First-principles data

Crystal; Space group; Case; measured; Method; Cell volume per atom [Å3/atom]
SrNiCuSi (strontium nickel copper silicide); P-6m2; -; -; GGA-PBEsol; 18.5
La3Zr2N4 (lanthanum zirconium nitride); P-3m1; -; -; OFR2; 17.0
Pb4SSe2Te; R3m; -; -; DFT-LDA; 27.5
lautite (CuAsS); Pnma; -; volume 19.35 Å³/atom (298 K, diffraction); PET-OMat-S (machine-learned potential); 19.7
BaHgS2 (barium mercury sulfide); R-3m; -; BaHgS2 (Pmc21): volume 27.86 Å³/atom (296 K, diffraction); GGA-PBEsol; 37.8
CsEuS2 (cesium europium sulfide); P63/mmc; -; -; HISS; 29.9
CdAs2 (cadmium diarsenide); I4122; under biaxial strain of -4.5% in the (110) plane; -; optPBE-vdW; 25.0
Ir-In-Sn compound Ir2InSn; P4/mmm; -; -; LAK; 17.5